* AgYTe$_{2}$ (R3m, No. 160): MS0 calculated energy band gap 0.7 eV
* BaMgAg$_{2}$Si (I$\bar{4}$m2, No. 119), constrained to the BaMgAg$_{2}$Al lattice: HSE (remark: without LO-TO splitting) highest phonon wavenumber at q = 0 (without LO–TO splitting) 202 1/cm
* Sn$_{3}$STe$_{2}$ (Cm, No. 8): GGA-PBEsol E$_{form}$ -0.3 eV atom⁻¹
* RbZnInBr6 (P312): PBEsol+D3(BJ) calculated min. direct gap 2.802 eV
* ZrPt$_{3}$B (Pm$\bar{3}$m, No. 221): GGA-PBEsol (remark: doubtful: the cell is unstable against strain in DFT) C$_{11}$ 327.1 GPa, C$_{12}$ 171.4 GPa, C$_{44}$ -54.86 GPa
* HfTiSe2Te2 (P3m1), -1% biaxial strain in the (0001) plane: DFT-LDA density of electronic states g(E) within roughly 0.2 eV on either side of the Fermi level 0.376 states/eV per atom, total energy per atom referenced to zero strain 1.784 meV atom⁻¹, average in-plane stress (tensile positive) -1.107 GPa
* ZrSnO$_{4}$ (Cmmm, No. 65): rSCAN cell volume per atom 13 A^3/atom
* CsSrP (R$\bar{3}$m, No. 166): GGA-PBEsol C$_{33}$ 43.02 GPa, C$_{44}$ 9.24 GPa, Poisson's ratio (Voigt–Reuss–Hill average) 0.348, longitudinal acoustic velocity (polycrystalline average) 2.978 km s⁻¹, transverse sound velocity v$_{t}$ of the polycrystalline aggregate 1.438 km s⁻¹, Debye characteristic temperature from elastic data 142.7 K
* barium metaplumbate (BaPbO$_{3}$) (R3m, No. 160): r²SCAN minimum optical phonon frequency ω$_{min}$ at the Γ point (imaginary modes negative) 74.91 1/cm
* ZrFe$_{4}$Pd (F$\bar{4}$3m, No. 216): WC density of electronic states g(E) within roughly 0.2 eV on either side of the Fermi level 0.973 states/eV per atom, spin polarization ratio near the Fermi energy -30.91 %, largest local magnetic moment (spin contribution) 2.160 μ_B
* MnRuAl (P4/nmm, No. 129): HSE calculated energy band gap 0.0 eV
* LiBeAs (P63/mmc): PET-OMat-S (machine-learned potential) cell volume per atom 13 A^3/atom [observed: LiBeAs (P4/nmm): volume = 14.57 Å³/atom (diffraction)]
* In$_{2}$PdNi (P4/mmm, No. 123), [001]–[100] shear strain: +6.75%: DFT-LDA minimum optical phonon frequency ω$_{min}$ at the Γ point (imaginary modes negative) 39.43 1/cm
* V$_{2}$S$_{3}$Te (P3m1, No. 156), constrained to the Ge$_{2}$S$_{3}$Te lattice: HSE calculated energy band gap 0.0 eV
* magnesium cyanamide (MgCN$_{2}$) (R$\bar{3}$m, No. 166), (0001) biaxial strain, ε = -1%: MACE-MPA-0 (machine-learned potential) total energy per atom referenced to zero strain 1.631 meV atom⁻¹, average in-plane stress (tensile positive) -2.301 GPa
* MoSiGe (P3$_{2}$12, No. 153), at p = 3 GPa: HISS calculated energy band gap 0.6 eV
* Sn$_{2}$Si$_{3}$ (C2/m, No. 12): HSE cell volume per atom 25 A^3/atom
* Sc$_{3}$CuNi$_{2}$ (P4/mmm, No. 123): r²SCAN electron-phonon resistivity at 300 K 13 uOhm cm
* Cs2RbMg3H9 (R-3m): r²SCAN (remark: without LO-TO splitting) highest phonon wavenumber at q = 0 (without LO–TO splitting) 1256 1/cm
* Lu$_{10}$CuAu (I4/mmm, No. 139): PET-OMAD-S (machine-learned potential) (remark: without LO-TO splitting) highest phonon wavenumber at q = 0 (without LO–TO splitting) 112 1/cm
* Ca$_{2}$Zn$_{2}$SeTe$_{3}$ (Cm, No. 8): r²SCAN CBM effective mass 0.27 m₀
* At$_{2}$Cl (C2, No. 5): rVV10 E$_{form}$ -0.4 eV atom⁻¹
* SrMgSSe (R3m, No. 160): GGA-PBEsol calculated min. direct gap 2.616 eV
* AuGa5 (P-62m): HISS+SOC (remark: doubtful: it relaxed to a cell whose proportions differ from the given one's by over 8%) density of electronic states g(E) within roughly 0.2 eV on either side of the Fermi level 0.303 states/eV per atom
* CsLiCd$_{3}$O$_{4}$ (Cm, No. 8): r²SCAN cell volume per atom 16 A^3/atom
* Au$_{6}$SnSb (Fm$\bar{3}$m, No. 225): GGA-PBEsol (remark: without LO-TO splitting) highest phonon wavenumber at q = 0 (without LO–TO splitting) 132 1/cm
* Ni2InAuSn2 (P-4m2): HSE minimum optical phonon frequency ω$_{min}$ at the Γ point (imaginary modes negative) 71.02 1/cm
* Cu$_{3}$In$_{3}$SiSe$_{8}$ (P$\bar{4}$, No. 81), constrained to the Cu$_{3}$Ga$_{3}$SiSe$_{8}$ lattice: GW (G0W0 from r2SCAN) calculated min. direct gap 1.245 eV
* CrWCu$_{8}$ (P2/m, No. 10): optB88-vdW cell volume per atom 12 A^3/atom
* FrLuSe2 (R-3m), -0.8% biaxial strain in the (10-10) plane: r²SCAN (remark: without LO-TO splitting) highest phonon wavenumber at q = 0 (without LO–TO splitting) 171 1/cm
* GeCrTe$_{3}$ (R$\bar{3}$, No. 148): DFT-LDA (remark: doubtful: it includes the strain energy of another functional's geometry) E$_{form}$ -0.1 eV atom⁻¹
* molybdenum phosphide (MoP) (Fm$\bar{3}$m, No. 225): GGA-PBEsol (remark: without LO-TO splitting) highest phonon wavenumber at q = 0 (without LO–TO splitting) 247 1/cm [observed: MoP (P-6m2): highest zone-centre phonon = 409 cm⁻¹ (single crystal, Raman at room temperature)]